Calculated properties

AlGa2In3P6 (No. 8) / r2SCAN+D3(BJ) / calculated minimum direct band gap 1.406 eV
Hf3ZrO8 (P-42m) / HSE06@PBE / calculated minimum direct band gap 6.497 eV
Ba4P2FCl (No. 12) / SCAN / calculated minimum direct band gap 1.294 eV
ordered Si0.5Ge2.5N4 (No. 9), -2.4% biaxial strain in (001), no Poisson relaxation / HSE06 / calculated minimum direct band gap 4.890 eV
ZnSiSe3 (No. 8), under 1.5 GPa pressure / rVV10 / calculated minimum direct band gap 0.342 eV
BeLiAs (No. 129), uniaxially strained by -1% along [100] / LDA / calculated minimum direct band gap 1.245 eV
ordered Ge0.25Si0.75O2 (No. 12), under biaxial strain of +1% in the (100) plane / PBEsol / calculated minimum direct band gap 3.662 eV
Ga3P2Sb (No. 119), under biaxial strain of -3% in the (110) plane / PBE / calculated minimum direct band gap 0.283 eV [experiment: Ga3P2Sb (alloy, F-43m): band gap = 1.65 eV (film)]
Sb2Se2Te, two-dimensional crystal, strained -1.6% along both in-plane axes / PBE+D3(BJ) / calculated minimum direct band gap 1.080 eV
ordered Mg0.5Zn0.5O (No. 26), +1.6% [100] uniaxial strain, lateral dimensions fixed / PBEsol / calculated minimum direct band gap 1.968 eV [experiment: Mg0.5Zn0.5O (alloy, P63mc): band gap = 4.5 eV (film)]
ordered BaHf0.5Zr0.5O3 (No. 123), uniaxially strained by +2.25% along [001] / HSE06@PBE / calculated minimum direct band gap 5.337 eV
CuGaAsCl (I212121) / HSE06 (remark: doubtful: the step to a band edge, which was taken from another method's bands, may not hold here) / calculated minimum direct band gap 1.377 eV
Ta2ScYO8 (No. 3) / HSE03 / calculated minimum direct band gap 5.546 eV
InB2P3 (No. 146), under biaxial strain of +1% in the (11-20) plane / HSE06@PBE / calculated minimum direct band gap 1.262 eV
GeSe, two-dimensional crystal, strained +1.5% along both in-plane axes / HSE06 / calculated minimum direct band gap 1.669 eV
GaScO3 (No. 8) / LDA / calculated minimum direct band gap 2.945 eV
wurtzite AlSb (No. 186) / PBE0@PBE / calculated minimum direct band gap 2.213 eV [experiment: AlSb (zincblende, F-43m): smallest direct gap = 2.32 eV (77 K, optical)]
thortveitite-type Mg2As2O7 (C2/m) / HSE06@PBE / calculated minimum direct band gap 5.149 eV
Cs5RbI6 (P-3m1) / PBE+D3(BJ) / calculated minimum direct band gap 3.905 eV
AlGa2LuS6 (No. 146), under biaxial strain of +4.5% in the (0001) plane / HSE06@PBE / calculated minimum direct band gap 1.599 eV
Ga2InP2As (No. 44) / HSE06@PBE / calculated minimum direct band gap 1.162 eV
orthorhombic NbKO3 / HSE06 / calculated minimum direct band gap 4.158 eV
ordered Na0.5Li0.5Cl (No. 166) / HSE06@PBE / calculated minimum direct band gap 6.719 eV
ordered Sn0.125Si0.875 (No. 25), cell parameters taken from GeSi7 / RPBE / calculated minimum direct band gap 0.294 eV